Calculated properties

rhombohedral BiI3 | PBE+D3(BJ) | ΔE_f: -0.79 eV/atom; vs expt.: formation enthalpy -150.6 kJ/mol (298.15 K, quoted from Cubicciotti)
HfSTe (space group P3m1), sheet, 1 layer | DFT-LDA (remark: doubtful: it includes the strain energy of another functional's geometry) | ΔE_f: -1.19 eV/atom